Calculated properties

Compound, Space group, Case, Functional, Remark, CBM depth below vacuum [eV], expt.
MoSSe, P-3m1, "sheet, 4 layers", optB88-vdW, -, 4.8, -
InGaSSe, R3m, "sheet, 2 layers", PBE0, doubtful, 3.4, -
(110)-oriented cubic InP surface, F4̄3m, 16.8 Å film, HSE06@PBE, -, 4.1, "electron affinity = 4.4 eV ((110) face, derived from the photoelectric threshold)"
(112̄0)-oriented trigonal BaAlSiH surface, P3m1, 10.8 Å film, r²SCAN, -, 3.1, -
2H-WSSe, -, "2D sheet, 3 layers", rev-vdW-DF2, doubtful, 5.5, -
(112̄0)-oriented rhombohedral ordered Mg₀.₅Zn₀.₅O surface, R3̄m, 6.0 Å film, GGA-PBE, -, 3.9, -
Ti₃SnS₈, -, 2D sheet, r2SCAN+rVV10, -, 6.4, -
GaS, -, 2D sheet, GGA-PBE, -, 3.9, -
(010)-oriented monoclinic Ga₂AlNP₂ surface, Cm, 3.7 Å film, PBE0@PBE, -, 2.9, -
monoclinic ordered MoS₁.₅Se₀.₅, P2₁/m, "2D sheet, 2 layers", optB88-vdW, -, 4.2, -
(112̄0)-oriented trigonal MgZnPI surface, P3m1, 8.5 Å film, r²SCAN, -, 3.7, -
(101̄0)-oriented 2H-ZnSe surface, -, 6.9 Å film, GGA-PBEsol, -, 3.8, ZnSe (F-43m): electron affinity = 4.09 eV (approximate value)